With SevenNet-0 (machine-learned potential), we obtain for Zn2PBr (P-6m2) a V/N of 22.7 A^3/atom.

Calculations on MoAl12 (Im-3) (-2% uniaxial strain along [111]) with GGA-PBEsol yield a V/N of 16.3 A^3/atom.

With GGA-PBE, we obtain for TiCu (P-6m2) a V/N of 14.5 A^3/atom. Measurements on TiCu (P4/mmm) find a volume of 14.08 Å³/atom (diffraction).

Calculations on In5BN6 (P31m) with GFN1-xTB (tight binding) yield a V/N of 15.0 A^3/atom.

With MACE-MPA-0 (machine-learned potential), we obtain for LiGdOS (P4/nmm) ((001)-plane biaxial strain: +0.5%) a V/N of 16.5 A^3/atom.

Calculations on GeHf2N4 (R3m) with GGA-PBEsol yield a V/N of 12.1 A^3/atom.

With r²SCAN, we obtain for B1 indium nitride a V/N of 12.7 A^3/atom. When InN (P63mc) is measured, the volume is 15.39 Å³/atom (diffraction).

Calculations on Mo5Ge3 (I4/mcm) ((001)-plane biaxial strain: +1.6%) with r²SCAN yield a V/N of 15.3 A^3/atom.

With MACE-MPA-0+D3(BJ) (machine-learned potential), we obtain for Al5As3Sb2 (R3m) a V/N of 24.9 A^3/atom.

Calculations on MoCrC2 (P-3m1) with SevenNet-0 (machine-learned potential) yield a V/N of 9.7 A^3/atom.

Calculations on ScInSi2O7 (C2) (ε_[010] = +1%, uniaxial) with MACE-MPA-0 (machine-learned potential) yield a V/N of 12.2 A^3/atom.

With GGA-PBEsol, we obtain for NbTi3O8 (P2/m) (-0.5% biaxial strain in the (010) plane) a V/N of 10.6 A^3/atom.

Calculations on Ti2Ga2SnGe (P4mm) with GGA-PBEsol yield a V/N of 17.6 A^3/atom.

With PET-OMAD-S (machine-learned potential), we obtain for WSeO6 (P4cc) a V/N of 12.6 A^3/atom.

With GGA-PBE, we obtain for MnFePt2 (Pmmm) (remark: not the ground state) a V/N of 14.5 A^3/atom.

Calculations on silver copper sulfide (P4/nmm) (external pressure of 4 GPa) with GGA-PBEsol yield a V/N of 14.8 A^3/atom. As measured, AgCuS (Pmc21) at ambient pressure has a volume of 17.58 Å³/atom (13 K, diffraction).

Calculations on HfZr4S10 (R-3m) with GGA-PBEsol yield a V/N of 18.4 A^3/atom.

Calculations on Hf3WO8 (Cmmm) ((001)-plane biaxial strain: -1.5%) with GGA-PBE yield a V/N of 12.2 A^3/atom.

With CHGNet 0.3.0 (machine-learned potential), we obtain for diaboleite (H4Pb2CuO4Cl2) a V/N of 15.2 A^3/atom. In experiments on H4Pb2CuO4Cl2 (P4mm), the volume is 14.63 Å³/atom (diffraction).

Calculations on ZrV3O8 (P-4m2) with PET-OMat-S (machine-learned potential) yield a V/N of 12.3 A^3/atom.

Calculations on Co6HfZr2Si6 (C2/m) ((100)-plane biaxial strain: +2%) with SevenNet-l3i5 (machine-learned potential) yield a V/N of 13.8 A^3/atom.

Calculations on Ag3Al5 (Amm2) with EAM (force field) yield a V/N of 16.7 A^3/atom.

Calculations on trigonal selenium (P3221) ((0001)-plane biaxial strain: +1.6%) with PBEsol+D3 yield a V/N of 24.1 A^3/atom. When unstrained Se (P3221) is measured, the volume is 27.10 Å³/atom (diffraction).

With GGA-PBE, we obtain for Sn2CSe6 (C222) (external pressure of 4.5 GPa) a V/N of 31.0 A^3/atom.

With GGA-PBE, we obtain for CoIr2 (P-3m1) ((0001)-plane biaxial strain: +2%) a V/N of 13.9 A^3/atom.

Calculations on In3Sb3Se4Te5 (Cm) with PET-OMat-S+D3(BJ) (machine-learned potential) yield a V/N of 28.5 A^3/atom.

With PET-OMat-S (machine-learned potential), we obtain for MgZnO2 (P3m1) (-3% uniaxial strain along [0001]) a V/N of 12.2 A^3/atom.

With PET-MAD-S 1.6 (machine-learned potential), we obtain for K2ZnZrO4 (F-43m) a V/N of 21.8 A^3/atom.

Calculations on Cd3Be3S5Se (P3m1) with r²SCAN yield a V/N of 20.1 A^3/atom.

With GGA-PBE, we obtain for HgS (P3121) a V/N of 22.2 A^3/atom. When it is measured, the volume is 23.55 Å³/atom (diffraction).

With MACE-MPA-0 (machine-learned potential), we obtain for CoPtCu6 (P-6m2) a V/N of 12.5 A^3/atom.

Calculations on PbSnSTe (Pmm2) with PET-OMAD-S (machine-learned potential) yield a V/N of 29.2 A^3/atom.